Simulation summary

CoFe$_{8}$Pt$_{3}$ intermetallic (P2/m, #10) was studied in PET-OMat-S (machine-learned potential), where its heat of formation equals -0.09 eV per atom.
C$_{20}$H$_{20}$F$_{6}$O$_{4}$PS$_{12}$ (P$\bar{1}$, #2) (at 1 GPa) was studied in HSE06+D3(BJ), where its electronic DOS in a window of about ±0.4 eV centered on the Fermi energy equals 0.057 states/eV per atom.
MgHg2S3 (Cm) (Imm2 order) was studied in r²SCAN+D4, where its configurational energy (Cc ordering taken as zero) equals -0.004 meV per atom.
CAl4Cl6O (R3m) (at 0.5 GPa) was studied in PET-MAD-S 1.6+D3(BJ) (machine-learned potential), where its average volume per atom equals 24.9 Å^3/atom.
Co3Ni5Al4 (P3m1) was studied in SevenNet-l3i5 (machine-learned potential), where its second-order elastic constant C$_{44}$ equals 43.93 GPa, its ν$_{H}$ equals 0.391, its polycrystalline longitudinal sound velocity equals 5.908 km s⁻¹, its v$_{t}$ (polycrystal) equals 2.499 km s⁻¹ and its Debye temperature Θ$_{D}$ from the average sound velocity equals 371.6 K.
the radium tin hydride RaSnH$_{6}$ (R$\bar{3}$, #148) was studied in PET-MAD-S 1.6+D3(BJ) (machine-learned potential), where its second-order elastic constant C$_{44}$ equals 6.26 GPa, its ν$_{H}$ equals 0.265, its polycrystalline longitudinal sound velocity equals 3.038 km s⁻¹, its v$_{t}$ (polycrystal) equals 1.718 km s⁻¹ and its Debye temperature Θ$_{D}$ from the average sound velocity equals 236.4 K.
antiperovskite Yb3AlC (Pm-3m) (on the lattice of Yb3InC) was studied in BEEF-vdW, where its reflectivity at 589 nm equals 42.12 %, its index of refraction at 589 nm equals 1.266, its extinction coefficient κ (λ = 589 nm) equals 1.901, its index of refraction at 193 nm equals 0.657 and its extinction coefficient κ (λ = 193 nm) equals 1.052.
Within r²SCAN+D4, C4 F12 O5 Sb2 (C2/c, #15) is found to have an average volume per atom of 13.9 Å^3/atom. In the lab, C4 F12 O5 Sb2 (C2/c) shows a volume of 14.76 Å³/atom (diffraction).
Within rSCAN, ZrVF6 (I4/mmm) is found to have a largest on-site spin moment of 2.642 μ_B.
Within r2SCAN meta-GGA, HfPdAg intermetallic (I4mm, #107) is found to have a second-order elastic constant C$_{13}$ of 107.9 GPa, a second-order elastic constant C$_{33}$ of 243.0 GPa, a second-order elastic constant C$_{44}$ of 68.05 GPa and a ν$_{H}$ of 0.332.
Within GGA-PBEsol, Ca1 H1 Mg1 P1 (R$\bar{3}$m, #166) is found to have a calculated VBM–CBM gap of 1.06 eV.
Y2BiC2 (I4/mmm) was studied in HSE06 hybrid DFT, where its average volume per atom equals 20.5 Å^3/atom.
Within mBEEF, Zn4Pd2GaAl (P-6m2) is found to have an electronic DOS in a window of about ±0.2 eV centered on the Fermi energy of 0.218 states/eV per atom.
Within SevenNet-0 (machine-learned potential), Hf2 Ni2 Si6 Ta1 W1 (Cm, #8) is found to have a heat of formation of -0.44 eV per atom.
Within r2SCAN meta-GGA, LaScSi (I4/mmm) is found to have an average volume per atom of 25.5 Å^3/atom.
Within PET-OMat-S (machine-learned potential), ErCoAlGa intermetallic (Cmc2$_{1}$, #36) is found to have a K$_{0}$ of 91 GPa.
C$_{10}$H$_{10}$Cl$_{2}$CdN$_{6}$O$_{2}$ (P$\bar{1}$, #2) was studied in HSE06+D3, where its average volume per atom equals 10.9 Å^3/atom.
the lutetium platinum silicide Lu$_{2}$Pt$_{5}$Si$_{2}$ (P4/mmm, #123) was studied in rev-vdW-DF2, where its average volume per atom equals 16.7 Å^3/atom.
ordered Mn$_{3}$Si$_{1.5}$Ge$_{0.5}$ (R3m, #160) (at 12 GPa) was studied in r2SCAN meta-GGA, where its magnetization M equals 0.94 μB/atom.
delafossite copper indium oxide (R$\bar{3}$m, #166) (under +1.5% shear between [1$\bar{1}$00] and [11$\bar{2}$0]) was studied in GGA-PBEsol, where its effective mass of electrons equals 0.50 m_0.
Within MACE-MPA-0 (machine-learned potential), Zr2AuAl (I4/mmm) is found to have a K$_{0}$ of 114 GPa.
Within GGA-PBEsol, hafnium oxide (Pbcn, #60) (+1.5% axial strain in the [001] direction) is found to have a strain-induced change in total energy of 1.663 meV per atom and an applied uniaxial stress (σ > 0 for tension) of 3.193 GPa.
Within GGA-PBEsol, the indium gallium aluminum antimonide In$_{2}$Ga$_{2}$Al$_{3}$Sb$_{7}$ (R3m, #160) (remark: doubtful: the gap is so narrow that the bands may be crossed or inverted) is found to have a calculated VBM–CBM gap of 0.04 eV.
Within r²SCAN+D3(BJ), the tantalum platinum selenide TaPt$_{3}$Se$_{8}$ (C2/m, #12) is found to have a cell length a of 23.62 Å, a cell length b of 3.675 Å, a length of lattice vector c of 6.365 Å, a density of 8.727 g cm⁻³, an average nearest-neighbor distance of 2.527 Å and a cell angle beta (conventional cell) of 105.6 deg.